Task: estimate the r²SCAN result for the (0001) surface of HfMn2 (P63/mmc).
Answer: surface energy 2.29 J/m2

Task: estimate the r2SCANh result for MgZn15Ta8N24 (P1).
Answer: volume 12.6 Å³/atom

Q: What does r²SCAN give for Ag5Ga3Mg2(110) surface (P4/mmm)?
A: The work function is 4.27 eV.

Q: What does r²SCAN give for NiO56Si8V15 (R3)?
A: The shear modulus is 49 GPa and the Young's modulus is 118 GPa.

Q: What does HSE give for Bi2S5Sr2 (P-3m1)?
A: The calculated band gap is 1.98 eV.

Task: estimate the DD-RSH-CAM result for K2Ca2Si2O7 (P-31m).
Answer: calculated band gap 8.86 eV

Q: What does r²SCAN give for BaMgO2 (P4/mmm)?
A: The density is 4.81 g/cm³, the energy above competing phases is 680 meV/atom and the cohesive energy is 4.54 eV/atom.

Task: estimate the r²SCAN result for Sr2RhHfO6 (C2/m).
Answer: calculated band gap 0.00 eV

Task: estimate the r2SCAN+rVV10 result for HfRhCu2 (I4/mmm).
Answer: shear modulus 64 GPa and Young's modulus 171 GPa

Task: estimate the r²SCAN result for CCoNd2 (Immm).
Answer: volume 23.0 Å³/atom

Q: What does r²SCAN give for Ba3GaO5 (I4/mcm)?
A: The largest atomic moment is 0.50 μB, the magnetisation is 0.08 T, the size of the spin polarisation at Fermi level is 100 % and the lead of parallel spins over the best other order is 24 meV per magnetic atom.

Q: What does r²SCAN give for Fe3SiSn (R-3m)?
A: The bulk modulus is 123 GPa.

Task: estimate the r²SCAN result for AgCu4Tb (F-43m) (remark: 4f levels left out).
Answer: calculated band gap 0.00 eV

Q: What does HSE give for ZnAl2Se4 (I-4)?
A: The net moment is 0.00 μB/atom.

Task: estimate the r²SCAN result for In4SnSe4 (Pa-3).
Answer: volume 29.9 Å³/atom

Task: estimate the r2SCAN+rVV10 result for diaspore (aluminium oxide hydroxide).
Answer: calculated least direct gap 6.63 eV

Q: What does HSE give for ZnGa2SiAs4 (I-42m)?
A: The calculated band gap is 1.72 eV.

Task: estimate the r²SCAN result for a neutral missing Ga atom in F6Ga2Mn (Pnma) (Ga-rich conditions).
Answer: defect formation energy 0.92 eV

Task: estimate the HSE result for CuC2H4SI (P4/n).
Answer: calculated band gap 2.62 eV

Q: What does r2SCAN+rVV10 give for O3SnZr(0001) surface (R-3)?
A: The ionization energy is 5.27 eV.

Q: What does r2SCAN+U give for AsCu2O7V (Cm)?
A: The bulk modulus is 100 GPa.

Q: What does RPBE give for Ag5Pd6Sb(123) surface (Immm) (remark: on (123), next to Ag and Pd)?
A: The barrier to splitting gaseous O2 in RPBE is 0.76 eV, the energy of O2's fragments side by side in RPBE is -0.28 eV and the transition-state energy for splitting O2 in RPBE is 0.764 eV.

Task: estimate the r2SCAN+rVV10 result for As3Ge3K (Pbam).
Answer: bulk modulus 28 GPa

Task: estimate the HSE result for alpha-lanthanum metaborate.
Answer: volume 10.6 Å³/atom
Experimentally, LaB3O6 (C2/c) has a volume of 10.53 Å³/atom (diffraction).

Task: estimate the HSE result for La6WO12 (R-3).
Answer: calculated least direct gap 4.63 eV

Q: What does r²SCAN give for the (100) surface of La2C2F (C2/c)?
A: The surface energy is 0.50 J/m2.

Task: estimate the r2SCAN+rVV10 result for body-centered cubic strontium.
Answer: volume 54.5 Å³/atom
Measurements on Sr (Fm-3m) find a volume of 56.32 Å³/atom (diffraction).

Task: estimate the r²SCAN result for AlGa3Mn3Ni9 (P4/mmm).
Answer: energy of the cheapest swap of two unlike atoms -0.03 eV

Q: What does r²SCAN give for the (11-20) surface of Nb2W3Mo4 (P-3m1)?
A: The surface energy is 3.11 J/m2.

Q: What does r²SCAN give for AlCdGd3S7 (P63)?
A: The shear modulus is 33 GPa and the Young's modulus is 85 GPa.

Q: What does HSE give for hafnium(IV) oxide (Pca21)?
A: The calculated band gap is 6.10 eV.
When HfO2 (monoclinic, P21/c) is measured, the band gap is 5.7 eV.

Q: What does r2SCAN, against HSE06's band edges give for substitutional Cu on the Zn site in zinc orthosilicate phase IV?
A: The defect's donor level, below the conduction-band bottom is 3.57 eV, the defect's acceptor level, above the valence-band top is 3.38 eV and the defect's deepest level, from the nearer band edge is 1.27 eV.